First-principles data

crystal  symmetry  case  observed  method  result
Ca2Zr5O12  P-1  interstitial He  -  DFT-r2SCAN  total magnetic moment of the cell with one extra He atom relative to the pristine cell 0.00 μB
spinel Ag₂MoO₄  -  -  highest zone-centre phonon 873 cm⁻¹ (powder, micro-Raman)  r2SCAN, harmonic  frequency of the lowest-lying optic mode at the Brillouin-zone centre (r²SCAN, imaginary taken as negative) 58 1/cm; r2SCAN wavenumber of the highest optical mode at Γ excluding the non-analytical term 866 1/cm; r2SCAN frequency of the softest cell-doubling mode (imaginary shown as negative) 19 1/cm; r²SCAN minimum phonon frequency (negative if imaginary, otherwise set to 0) 0 1/cm; highest frequency in the r²SCAN phonon dispersion 866 1/cm; average phonon frequency (r2SCAN) 282 1/cm
Ba₂LaCeTi₂N₆  #4  -  -  DFT-r2SCAN  bulk modulus B_0 91 GPa
Sc₇Pd₄₀BeSn₈  #139  -  -  DFT-r2SCAN  volume 17.0 A^3/atom
Sr₄Co₃O₁₀  #14  -  -  DFT-r2SCAN  ΔH_f -2.15 eV/atom
AgZn₂AlSe₃S  #8  carriers: holes  -  HSE06 with spin-orbit coupling where it matters, at 300 K  hole density-of-states effective mass (HSE06) 0.85 mₑ
SnF₂  #60  -  -  DFT-r2SCAN  net magnetic moment μ 0.00 μB per atom
LiZn₂GaO₄  #31  -  -  DFT-r2SCAN  mass per unit volume 4.98 g/cc; formation energy with respect to competing phases 0 meV per atom; cohesion energy 4.24 eV/atom